Calculated properties

ZnInS2Cl (P-4), Li on Zn's site by the study of a defect (r²SCAN, against HSE06's band edges, with one trapped carrier's self-interaction removed) => defect's formation energy in mid-gap, under the growth that favours it 0.67 eV
hexagonal Sr-Al compound SrAl3(0001) (P63/mmc, hexagonal) by DFT (r2SCAN) => work function 2.40 eV
monoclinic La-Co-Ga compound LaCoGa (C2/m, monoclinic) by DFT (r2SCAN) => formation energy -0.40 eV per atom
Mg5Cu4Ge (P321), (0001) surface, slab: large by DFT (r2SCAN) => adsorption energy of Cl by r2SCAN -2.00 eV, adsorption energy of OH by r2SCAN -1.75 eV, adsorption energy of Cl less that of OH by r2SCAN -0.25 eV
hexagonal ordered GaSe0.5S0.5 (P63mc, hexagonal), start: r²SCAN by GW (G0W0@r²SCAN) => theoretical band gap 2.55 eV
Ba7LaMnNb15O48 (P1) by DFT (r2SCAN) => shear modulus 51 GPa, Young's modulus 132 GPa
monoclinic Ag7BaF48FeV7 (C2/m, monoclinic) by DFT (r2SCAN) => density 3.91 g/cm³, energy above competing phases 30 meV/atom, cohesive energy 4.18 eV/atom
alpha-MoO3 (Pnma) by DFT (r2SCAN) => volume 13.0 Å³ per atom; vs observed: volume 12.69 Å³/atom (diffraction)
orthorhombic GeKNaO5Ti (Cmme, orthorhombic) by DFT (r2SCAN) => volume 13.9 Å³ per atom
Mg2ZrTiN4 (P2/m) by r²SCAN+rVV10 => density 4.78 g/cm³, energy above competing phases 39 meV/atom, cohesive energy 5.83 eV/atom
monoclinic TlCaF5·H2O (Cm, monoclinic) by r²SCAN+rVV10 => exfoliation energy 84.8 meV/Å²
trigonal silver titanium sulfide AgTi3S6(2-1-11) (P-31m, trigonal) by DFT (r2SCAN) => work function 5.28 eV
Mn4ZnC2 (Pnma), compare: mixture by BEEF-vdW => formation energy in BEEF-vdW -0.015 eV per atom, spread of the formation energy over BEEF-vdW's ensemble 0.106 eV per atom, spread of the energy above the mixture of its competing phases 24 meV per atom, share of the ensemble in which it lies below the mixture of its competing phases 11 %
trigonal RaS4Se3 (P3, trigonal) by r²SCAN+rVV10 => formation energy -0.55 eV per atom
trigonal Na-Li-Cu compound Na2Li8Cu19 (P-3m1, trigonal) by r²SCAN+rVV10 => magnetic moment 0.00 μB per atom
cubic yttrium bismuth oxide Y3BiO6 (Ia-3, cubic) by DFT (r2SCAN) => density 6.14 g/cm³, energy above competing phases 40 meV/atom, cohesive energy 6.36 eV/atom
tetragonal K-Y-Au compound KY2Au4(001) (I4/mmm, tetragonal) by DFT (r2SCAN) => work function 1.23 eV
orthorhombic cobalt aluminum boride Co2AlB2 (Cmmm, orthorhombic) by DFT (r2SCAN) => density 6.26 g/cm³, energy above competing phases 68 meV/atom, cohesive energy 5.33 eV/atom, states at Fermi level 0.36 per eV per atom
tetragonal sodium lithium aluminum telluride NaLiAl2Te4 (I-4, tetragonal) by DFT (r2SCAN) => bulk modulus 28 GPa
LuSiBO5 (P21/c) by DFT (r2SCAN) => theoretical band gap 6.05 eV
orthorhombic barium cadmium hydride BaCdH4(110) (Pnma, orthorhombic) by DFT (r2SCAN) => surface energy 0.35 J/m²
BaGaThN3 (C2/c) by hybrid DFT (HSE06) => theoretical least direct gap 3.18 eV, theoretical band gap with spin-orbit coupling 3.12 eV
cubic zirconium tungsten nitride Zr3WN6 (Ia-3, cubic) by DFT (r2SCAN) => shear modulus 121 GPa, Young's modulus 309 GPa
monoclinic potassium barium copper sulfide KBa3Cu8S8 (C2/m, monoclinic) by DFT (r2SCAN) => magnetic moment 0.00 μB per atom
cubic Li-Mg-Cu-Al compound LiMgCuAl (F-43m, cubic) by DFT (PBEsol) => bulk modulus 70 GPa
TaNi2Se3 (P21/m) by r²SCAN+rVV10 => formation energy -0.60 eV per atom
orthorhombic Ni4O19Se5 (Amm2, orthorhombic) by r²SCAN+U+rVV10 => formation energy -0.89 eV per atom
monoclinic Cu4S7Si2Zn(021) (Cc, monoclinic) by DFT (r2SCAN) (remark: may be polar) => surface energy 0.51 J/m²
ThMg2 (Fd-3m), compare: elements by RPBE => band gap in RPBE 0.00 eV
AgAlO2 (Pna21), (100) surface by DFT (r2SCAN) => surface energy 1.28 J/m²
monoclinic Mg-Ru-Ga compound MgRu8Ga23 (C2/m, monoclinic) by DFT (r2SCAN) => magnetic moment 0.00 μB per atom
NH4Mg3AlSi3O10(OH)2 (P21) by hybrid DFT (HSE06) => theoretical band gap 6.37 eV